First-principles data

Within hybrid DFT (HSE06), LaHS2 (space group P21/m) is found to have a lattice constant a of 5.554 Å, a lattice constant b of 4.500 Å, a lattice constant c of 7.568 Å, a density of 3.784 g/cm³, a mean distance to the nearest neighbour of 2.105 Å and a β of the conventional cell of 108.8 °. Hf2CSe MAX phase was studied in DFT (r2SCAN), where its lattice constant a equals 3.435 Å, its lattice constant c equals 12.41 Å, its density equals 11.73 g/cm³ and its mean distance to the nearest neighbour equals 2.420 Å. As measured, it has a = 3.42 Å (powder, 303 K, X-ray diffraction). C49 TiSi2 (space group Cmcm) was studied in DFT (r2SCAN), where its lattice constant a equals 3.528 Å, its lattice constant b equals 13.51 Å, its lattice constant c equals 3.564 Å, its density equals 4.066 g/cm³, its mean distance to the nearest neighbour equals 2.489 Å and its shortest distance from Ti to its first shell of neighbours equals 2.579 Å. As measured, TiSi2 (Cmcm) has a density of 3.9 g/cm³ (C49). As measured, TiSi2 (Cmcm) has a = 3.55, b = 13.49, c = 3.55 Å (film, X-ray diffraction, on the paper's own axes). V6WGe (space group #200) was studied in DFT (r2SCAN), where its lattice constant a equals 4.787 Å, its density equals 8.511 g/cm³ and its mean distance to the nearest neighbour equals 2.442 Å. Within DFT (r2SCAN), K2SnSe3 (space group #2) is found to have a lattice constant a of 6.939 Å, a lattice constant b of 7.651 Å, a lattice constant c of 8.683 Å, a density of 3.544 g/cm³, a mean distance to the nearest neighbour of 2.795 Å and a shortest distance from Se to its first shell of neighbours of 2.475 Å. Experimentally, K2SnSe3 (P-1) has a density of 3.53 g/cm³ (triclinic, single crystal, calculated from X-ray cell). La2Pd2SnAs (space group #187) (at a pressure of 2 GPa) was studied in DFT (r2SCAN), where its lattice constant a equals 4.476 Å, its lattice constant c equals 8.233 Å, its density equals 7.953 g/cm³, its mean distance to the nearest neighbour equals 2.799 Å and its mean distance from the Sn site to its 3 nearest neighbours equals 2.584 Å. Within DFT (r2SCAN), β-NaFeO2-type MgSiN2 (under biaxial strain of +0.8% in the (001) plane) is found to have a lattice constant a of 5.314 Å, a lattice constant b of 6.505 Å, a lattice constant c of 4.962 Å, a density of 3.114 g/cm³, a mean distance to the nearest neighbour of 1.828 Å and a shortest distance from Si to its first shell of neighbours of 1.736 Å. Experiment gives MgSiN2 (Pna21) a = 5.282, b = 6.459, c = 4.986 Å (293 K, powder XRD, on the paper's own axes). Experiment gives unstrained MgSiN2 (Pna21) a density of 3.12 g/cm³ (X-ray density, X-ray powder diffraction). Sn3Ge4C (space group #156) (-1% axial strain in the [0001] direction) was studied in DFT (r2SCAN), where its lattice constant a equals 4.057 Å, its lattice constant c equals 13.39 Å, its density equals 5.731 g/cm³, its mean distance to the nearest neighbour equals 2.384 Å, its shortest distance from C to its first shell of neighbours equals 2.009 Å and its longest distance from C to its first shell of neighbours equals 2.009 Å.